Calculated properties

BaBiAsB2O7 in R3; r²SCAN; V/N 13.5 Å3/atom
Au2Pd3V in #65; BEEF-vdW (remark: not the ground state); V/N 16.4 Å3/atom
SnMoS3Se in #12; HSE; V/N 23.0 Å3/atom
ordered AgGe0.5Sn0.5 in #123; LDA; V/N 18.6 Å3/atom
AlGaB2P4 in #38; GGA-PBEsol; V/N 15.6 Å3/atom
PdHfGeSi in #31; PET-MAD-S 1.6 (machine-learned potential); V/N 17.3 Å3/atom
SnAlAgS4 in #82; GGA-PBEsol; V/N 23.2 Å3/atom
Sc2Ni2Ge in Immm, +2% biaxial strain in the (010) plane; r2SCAN+rVV10; V/N 15.9 Å3/atom
Mg5Zr3 in I4/mmm; vdW-DF2; V/N 22.7 Å3/atom
Zr3N2O3 in Cmcm; r2SCAN+D3(BJ)-ATM; V/N 14.3 Å3/atom
Cs2CdCl2Br2 in I4/mmm; LDA; V/N 32.6 Å3/atom
Al7NP3As3 in #160; r²SCAN; V/N 20.0 Å3/atom
Sc2La4O9 in #8; r²SCAN; V/N 16.1 Å3/atom
Al2CuPt in #225; BLYP; V/N 14.8 Å3/atom
Be3ZnSeTe3 in Pm, -1% biaxial strain in the (100) plane; HSE; V/N 22.2 Å3/atom
Ga2AuAgSe4 in #82; HISS+SOC; V/N 24.4 Å3/atom
Zr4YO9 in #1, P = 2.5 GPa; GGA-PBEsol; V/N 11.9 Å3/atom
Ti3In5 in Pmmm; r²SCAN; V/N 19.9 Å3/atom
AlZn3Rh4 in #139; GGA-PBEsol; V/N 13.1 Å3/atom
Ga4Al2PAs5 in #25; GFN1-xTB (tight binding); V/N 22.9 Å3/atom
PdTa2 in #140; optB88-vdW; V/N 17.5 Å3/atom
GaAl3Ru6W2 in #107; PET-MAD-S 1.6 (machine-learned potential); V/N 13.8 Å3/atom
LaSc5O9 in Cm; GGA-PBEsol; V/N 11.8 Å3/atom
Nb2Ta2GeSi in #99; r2SCAN-L; V/N 16.8 Å3/atom
Sc3MgO in #47; r2SCAN+D3(BJ); V/N 18.3 Å3/atom
SrBrI in #12; BEEF-vdW; V/N 45.8 Å3/atom
WSnO4 in Pnna, +1.5% biaxial strain in the (100) plane; r2SCAN+SOC; V/N 14.1 Å3/atom [observed: unstrained WSnO4 (Pnna): volume = 13.65 Å³/atom (diffraction)]
InP in #87; GGA-PBEsol; V/N 21.2 Å3/atom [observed: InP (F-43m): volume = 25.03 Å³/atom (diffraction)]
Zr3BC3 in P4/mmm; HSE; V/N 12.2 Å3/atom
InZn2Rh in #119; HSE; V/N 15.5 Å3/atom
Li2CoSnS4 in I-42m; r²SCAN; V/N 20.9 Å3/atom [observed: Li2CoSnS4 (Pc): volume = 21.15 Å³/atom (296 K, diffraction)]
BeGeN2 in #122; TM; V/N 9.2 Å3/atom